Calculated properties

trigonal diiron silicide in P$\bar{3}$m1, #164, (0001) in-plane biaxial strain of -0.5%; SevenNet-l3i5 (machine-learned potential); frequency of the lowest Γ-point optical mode (negative values denote imaginary frequencies) 158.1 cm-1
A15 Nb$_3$Rh; mBEEF; N(E) within ~0.2 eV of E$_F$ 0.679 states/eV per atom
SrMn2Bi2 in P-3m1; DFT-PBEsol (remark: not the ground state); V/N 28.4 A^3/atom
Fe2Pd3Ni in C2/m; DFT-r2SCAN (remark: without LO-TO splitting); highest-frequency Γ mode without LO–TO splitting 230 cm-1
tetragonal Rb$_3$CdH$_5$ in I4/mcm, #140, cell parameters taken from Cs$_3$CdH$_5$; DFT-r2SCAN; frequency of the lowest Γ-point optical mode (negative values denote imaginary frequencies) 15.51 cm-1; average high-frequency dielectric constant 2.743; direction-averaged n(0) 1.656; extraordinary minus ordinary refractive index 0.025
monoclinic ordered Ta$_{0.25}$Nb$_{0.75}$S$_2$ in C2/m, #12; vdW-DF3-opt2; calculated band gap E$_g$ 0.00 eV
tetragonal TaNb$_3$W$_2$Zn$_2$ in I4mm, #107; optB88-vdW; N(E) within ~0.4 eV of E$_F$ 0.550 states/eV per atom
orthorhombic ZnPb$_4$SSe$_4$ in Imm2, #44; DFT-r2SCAN; V/N 27.0 A^3/atom
tetragonal zinc aluminum selenide in I$\bar{4}$2m, #121, (110) in-plane biaxial strain of -2%; PET-MAD-S 1.6+D3(BJ) (machine-learned potential); V/N 22.8 A^3/atom [experiment: unstrained ZnAl2Se4 (I-4): volume = 23.58 Å³/atom (diffraction)]
Pb2SnCl6 in R-3m, on the lattice of Pb2SnBr6; DFT (LDA) (remark: doubtful: a control may not isolate what it is meant to, or may not be quite as described); frequency of the lowest Γ-point optical mode (negative values denote imaginary frequencies) 15.23 cm-1
MgCdHg4Te6 in P3m1; DFT-PBEsol; V/N 34.3 A^3/atom
tetragonal NbTiC$_2$ in P4/mmm, #123; r²SCAN+D3(BJ)-ATM; N(E) within ~0.2 eV of E$_F$ 0.302 states/eV per atom; average Fermi velocity 6.691 10⁵ m/s; isotropically averaged Drude plasma energy 6.095 eV; bare in-plane plasma frequency ω$_p$,ab 6.037 eV; Drude ħω_p (c-axis component) 6.210 eV; direction-averaged ρλ 9.612 10⁻¹⁶ Ω m²
tetragonal LaLuCu$_2$O$_2$Se$_2$ in P4mm, #99, -0.8% uniaxial deformation along [100]; DFT-r2SCAN; unit-cell parameter c 8.806 Å; mass per unit volume 7.746 g cm⁻³; average nearest-neighbor distance 2.366 Å; distance from selenium to the closest atom in its first coordination shell 2.482 Å; maximum distance from Se to its first-shell neighbors 2.515 Å; mean ε$_{trans}$ 0.237 %
monoclinic Mg$_2$AgInSe$_4$ in Cm, #8; r²SCAN+SOC (remark: doubtful: it includes the strain energy of another functional's geometry); E$_{form}$ -0.98 eV/atom
orthorhombic Cd$_2$PtO$_4$ in Pbam, #55; revM11; calculated minimum direct energy gap 8.081 eV
chalcopyrite-type zinc silicon phosphide, P = 10 GPa; DFT-r2SCAN (remark: without LO-TO splitting); highest-frequency Γ mode without LO–TO splitting 547 cm-1 [experiment: ZnSiP2 (I-42d) at ambient pressure: highest zone-centre phonon = 494 cm⁻¹ (optical phonon spectroscopy)]